Computed values

HfSn2S6, 2D form, isotropic in-plane strain of +4.8%; r²SCAN; calculated lowest direct bandgap 1.538 eV
KTlO (C2/m, monoclinic), ε_[010] = -1.2%, uniaxial; evGW@r2SCAN; calculated lowest direct bandgap 3.098 eV
AlCuSSe (C2/m, monoclinic); r²SCAN; calculated lowest direct bandgap 1.277 eV
C12H6N2O2S2 (P21/c, monoclinic), P = 4 GPa; GW (G₀W₀@r2SCAN); calculated lowest direct bandgap 2.117 eV
C4H9NO4Se (Pc, monoclinic); B3PW91; calculated lowest direct bandgap 5.677 eV
Sn2Ta2O7 (C2/m, monoclinic), under biaxial strain of +2% in the (001) plane; HSE06; calculated lowest direct bandgap 2.907 eV
Na2Ge4O9 (Pca21, orthorhombic); HSE06; calculated lowest direct bandgap 4.478 eV
ThOF2 (Pmmn, orthorhombic); DD-r2SCANH; calculated lowest direct bandgap 7.628 eV
Hg3Zn5S6Se2 (P3m1), +1.6% biaxial strain in the (0001) plane, other dimensions held; HSE06; calculated lowest direct bandgap 0.778 eV
C2H8CdI2N4Se2 (P21/c, monoclinic); PBEsol; calculated lowest direct bandgap 2.907 eV
Pb2CdI6 (P-31m, trigonal); RS-DDH; calculated lowest direct bandgap 3.544 eV
ordered GeS0.5Te0.5 (R3m, rhombohedral), under biaxial strain of -1.5% in the (0001) plane; HSE06@PBE; calculated lowest direct bandgap 0.559 eV
chalcopyrite MgSiP2, ε_[100] = -0.5%, uniaxial; HSE06; calculated lowest direct bandgap 2.028 eV; harmonic mean of the directional hole effective masses 0.358 m_e; median of the optical transition energies 5.634 eV; energy relative to the unstrained structure 0.129 meV/atom; uniaxial tensile stress (negative in compression) -0.405 GPa; vs lab value: unstrained MgSiP2 (I-42d): band gap 2.2 eV
C4Br2F6Te (C2/c, monoclinic); HSE06+D3(BJ); calculated lowest direct bandgap 3.645 eV; harmonic mean of the directional hole effective masses 2.034 m_e
Al4SnSiTe2 (I-4), +2% biaxial strain in the (001) plane; HSE06; calculated lowest direct bandgap 1.502 eV; energy relative to the unstrained structure 5.653 meV/atom; average of the two in-plane principal stresses (tension taken as positive) 1.571 GPa
AsS2 (C2/m, monoclinic), ε_[010] = +1%, uniaxial; optPBE-vdW; calculated lowest direct bandgap 1.319 eV